DFT results

Pb₄Mg₂Se₅Te [P-3m1], +2.4% biaxial strain in the (11-20) plane
functional: HSE06 hybrid DFT
lattice constant a: 4.300 Å
lattice constant c: 21.52 Å
density: 6.897 g/cm³
mean distance to the nearest neighbour: 2.966 Å
shortest distance from Se to its first shell of neighbours: 2.789 Å
longest distance from Se to its first shell of neighbours: 3.160 Å

Cr₂Co₃Sn₂ [R3m], -1% biaxial strain in the (0001) plane
functional: DFT (PBEsol)
lattice constant a: 4.085 Å
lattice constant c: 20.05 Å
density: 8.912 g/cm³
mean distance to the nearest neighbour: 2.475 Å
shortest distance from Cr to its first shell of neighbours: 2.440 Å
longest distance from Cr to its first shell of neighbours: 2.833 Å

ZnS (zinc sulfide) [P6₃mc]
functional: r2SCAN meta-GGA
lattice constant a: 3.810 Å
lattice constant c: 43.55 Å
density: 4.138 g/cm³
mean distance to the nearest neighbour: 2.333 Å
shortest distance from Zn to its first shell of neighbours: 2.332 Å
longest distance from Zn to its first shell of neighbours: 2.338 Å
observed: ZnS (phase not stated): density = 4.04 g/cm³

Nb₅WCo₄ [P4/mmm], -0.75% uniaxial strain along [001]
functional: r2SCAN meta-GGA
lattice constant a: 3.209 Å
lattice constant c: 14.14 Å
density: 10.08 g/cm³
mean distance to the nearest neighbour: 2.661 Å
shortest distance from W to its first shell of neighbours: 2.756 Å
longest distance from W to its first shell of neighbours: 3.209 Å

Sr₂Pt₄Ga₃Al [P-4m2]
functional: r2SCAN meta-GGA
lattice constant a: 4.239 Å
lattice constant c: 10.88 Å
density: 10.13 g/cm³
mean distance to the nearest neighbour: 2.692 Å
shortest distance from Al to its first shell of neighbours: 2.550 Å
longest distance from Al to its first shell of neighbours: 2.550 Å

CoSn₄ [P4/nbm]
functional: DFT (PBEsol)
lattice constant a: 6.162 Å
lattice constant c: 5.697 Å
density: 8.196 g/cm³
mean distance to the nearest neighbour: 2.668 Å
shortest distance from Co to its first shell of neighbours: 2.668 Å
longest distance from Co to its first shell of neighbours: 2.668 Å

W5Co [Cmmm]
functional: DFT (PBEsol)
lattice constant a: 4.351 Å
lattice constant b: 13.01 Å
lattice constant c: 3.162 Å
density: 18.14 g/cm³
mean distance to the nearest neighbour: 2.654 Å

Mg₂ZrTaN₄ [P2/m]
functional: r2SCAN meta-GGA
lattice constant a: 5.428 Å
lattice constant b: 3.123 Å
lattice constant c: 5.439 Å
density: 7.190 g/cm³
mean distance to the nearest neighbour: 2.183 Å

YLu₂TaO₇ [Cmcm], +0.75% biaxial strain in the (001) plane
functional: HSE06 hybrid DFT
lattice constant a: 7.409 Å
lattice constant b: 10.45 Å
lattice constant c: 7.371 Å
density: 8.514 g/cm³
mean distance to the nearest neighbour: 2.081 Å
shortest distance from Y to its first shell of neighbours: 2.297 Å

C₂Cl₆Se [P2₁/m], at 3 GPa
functional: r2SCAN+D3(BJ)
lattice constant a: 6.118 Å
lattice constant b: 9.343 Å
lattice constant c: 6.726 Å
density: 2.737 g/cm³
mean distance to the nearest neighbour: 1.801 Å
mean distance from the Cl site to its first shell of neighbours: 1.919 Å

HfSn₂SiO₈ [Immm]
functional: HSE06 hybrid DFT
lattice constant a: 6.134 Å
lattice constant b: 6.528 Å
lattice constant c: 6.628 Å
density: 7.158 g/cm³
mean distance to the nearest neighbour: 1.904 Å

ScIn₂Al₂N₅ [R3m], R3m order with 20% unlike pairs
functional: r2SCAN meta-GGA
lattice constant a: 3.332 Å
lattice constant c: 41.46 Å
density: 4.980 g/cm³
mean distance to the nearest neighbour: 2.001 Å

InGa₂BAs₄ [R3m]
functional: r2SCAN meta-GGA
lattice constant a: 3.942 Å
lattice constant c: 39.08 Å
density: 5.350 g/cm³
mean distance to the nearest neighbour: 2.342 Å

TaW3Se8 [Pmm2], +1.6% biaxial strain in the (010) plane
functional: r2SCAN+D3(BJ)
lattice constant a: 3.393 Å
lattice constant b: 12.88 Å
lattice constant c: 5.879 Å
density: 8.819 g/cm³
mean distance to the nearest neighbour: 2.550 Å
shortest distance from W to its first shell of neighbours: 2.543 Å

Bi4SSeTe4 [R3m], +1% uniaxial strain along [11-20]
functional: r2SCAN+rVV10
lattice constant a: 4.291 Å
lattice constant c: 60.74 Å
density: 7.449 g/cm³
mean distance to the nearest neighbour: 3.024 Å
shortest distance from S to its first shell of neighbours: 3.012 Å
longest distance from S to its first shell of neighbours: 3.031 Å

Mg₂RuH₆ [Fm-3m], at 12 GPa
functional: HSE06 hybrid DFT
lattice constant a: 6.331 Å
density: 4.077 g/cm³
mean distance to the nearest neighbour: 1.783 Å
shortest distance from Mg to its first shell of neighbours: 2.239 Å
longest distance from Mg to its first shell of neighbours: 2.239 Å
change in volume: -10.82 %

zinc-blende cobalt mononitride
functional: r2SCAN meta-GGA
lattice constant a: 4.220 Å
density: 6.448 g/cm³
mean distance to the nearest neighbour: 1.827 Å
shortest distance from Co to another atom: 1.827 Å
observed: a = 4.297 Å (zincblende)

Ag₄Tl₄S₆TeSe [P1], +2.4% uniaxial strain along [001]
functional: DFT (PBEsol)
lattice constant a: 7.174 Å
lattice constant b: 7.205 Å
lattice constant c: 8.622 Å
density: 6.465 g/cm³
mean distance to the nearest neighbour: 2.536 Å
shortest distance from Se to its first shell of neighbours: 2.627 Å

C4H4N6S2 [C2/c], at 4 GPa
functional: r2SCAN+D3(BJ)
lattice constant a: 12.83 Å
lattice constant b: 5.737 Å
lattice constant c: 9.844 Å
density: 2.149 g/cm³
mean distance to the nearest neighbour: 1.244 Å
shortest distance from N to its first shell of neighbours: 1.045 Å
observed: C4H4N6S2 (C2/c): a = 14.052, b = 6.404, c = 9.928 Å (single crystal, 293 K, single-crystal X-ray diffraction, on the paper's own axes)

CoPdAs [P4/nmm]
functional: r2SCAN meta-GGA
lattice constant a: 3.683 Å
lattice constant c: 6.066 Å
density: 9.697 g/cm³
mean distance to the nearest neighbour: 2.352 Å
shortest distance from Pd to another atom: 2.447 Å

CaRu2S5O [Cm], +1% uniaxial strain along [100]
functional: r2SCAN meta-GGA
lattice constant a: 6.374 Å
lattice constant b: 10.56 Å
lattice constant c: 4.479 Å
density: 4.614 g/cm³
mean distance to the nearest neighbour: 2.148 Å
shortest distance from Ca to its first shell of neighbours: 2.231 Å

orthorhombic URe₂, +1% biaxial strain in the (001) plane
functional: r2SCAN meta-GGA
lattice constant a: 5.900 Å
lattice constant b: 8.988 Å
lattice constant c: 8.155 Å
density: 18.75 g/cm³
mean distance to the nearest neighbour: 2.611 Å
shortest distance from U to its first shell of neighbours: 2.674 Å
observed: URe2 (Cmcm): a = 5.6, b = 9.18, c = 8.46 Å (diffraction, on the paper's own axes)

Ta₇Mo [R-3m], +2.4% uniaxial strain along [1-100]
functional: r2SCAN meta-GGA
lattice constant a: 4.709 Å
lattice constant c: 22.71 Å
density: 15.84 g/cm³
mean distance to the nearest neighbour: 2.801 Å
shortest distance from Mo to its first shell of neighbours: 2.776 Å
longest distance from Mo to its first shell of neighbours: 2.895 Å

Ti₄AlGeC₂ [P-6m2]
functional: r2SCAN meta-GGA
lattice constant a: 3.072 Å
lattice constant c: 13.31 Å
density: 4.808 g/cm³
mean distance to the nearest neighbour: 2.288 Å

LaZrAgN [Cmcm]
functional: r2SCAN meta-GGA
lattice constant a: 3.514 Å
lattice constant b: 19.65 Å
lattice constant c: 4.552 Å
density: 7.439 g/cm³
mean distance to the nearest neighbour: 2.509 Å

WIr₅ [Amm2]
functional: r2SCAN meta-GGA
lattice constant a: 4.398 Å
lattice constant b: 2.758 Å
lattice constant c: 14.35 Å
density: 21.84 g/cm³
mean distance to the nearest neighbour: 2.709 Å

Ag₃Cu₃Pt [Cmcm]
functional: r2SCAN meta-GGA
lattice constant a: 3.962 Å
lattice constant b: 26.01 Å
lattice constant c: 3.955 Å
density: 11.56 g/cm³
mean distance to the nearest neighbour: 2.634 Å
shortest distance from Cu to its first shell of neighbours: 2.466 Å

PbCdSn₄Se₆ [P2/m], at 6 GPa
functional: r2SCAN meta-GGA
lattice constant a: 7.170 Å
lattice constant b: 4.128 Å
lattice constant c: 9.993 Å
density: 7.120 g/cm³
mean distance to the nearest neighbour: 2.876 Å
mean distance from the Se site to its 6 nearest neighbours: 2.911 Å

GdOH [R-3m], +3% biaxial strain in the (0001) plane
functional: DFT (PBEsol)
lattice constant a: 3.909 Å
lattice constant c: 18.30 Å
density: 7.168 g/cm³
mean distance to the nearest neighbour: 2.306 Å
shortest distance from O to its first shell of neighbours: 2.290 Å
longest distance from O to its first shell of neighbours: 2.315 Å

YbFCl [P4/nmm], at 6 GPa
functional: HSE06 hybrid DFT
remark: doubtful: two programs disagree under PBEsol
lattice constant a: 3.709 Å
lattice constant c: 6.502 Å
density: 8.446 g/cm³
mean distance to the nearest neighbour: 2.442 Å
shortest distance from F to its first shell of neighbours: 2.250 Å
longest distance from F to its first shell of neighbours: 2.250 Å
observed: YbFCl (PbFCl type (matlockite), P4/nmm) at ambient pressure: a = 3.94, c = 6.825 Å

ZrMo₂O₈ (zirconium molybdate) [C2/m], +0.8% uniaxial strain along [001]
functional: r2SCAN+D3(BJ)
lattice constant a: 9.783 Å
lattice constant b: 6.010 Å
lattice constant c: 5.488 Å
density: 4.243 g/cm³
mean distance to the nearest neighbour: 1.790 Å
shortest distance from O to its first shell of neighbours: 1.717 Å
observed: unstrained ZrMo2O8 (monoclinic, C2/c): density = 4.771 g/cm³ (powder, X-ray density, X-ray diffraction)

zeta′-Au₅Sn, -3% biaxial strain in the (0001) plane
functional: r2SCAN meta-GGA
lattice constant a: 4.976 Å
lattice constant c: 15.12 Å
density: 16.95 g/cm³
mean distance to the nearest neighbour: 2.865 Å
shortest distance from Au to its first shell of neighbours: 2.856 Å
longest distance from Au to its first shell of neighbours: 3.048 Å
observed: unstrained Au5Sn (ζ', R32): density = 16300 kg/m³; unstrained Au5Sn (R32): a = 5.092, c = 14.333 Å (diffraction)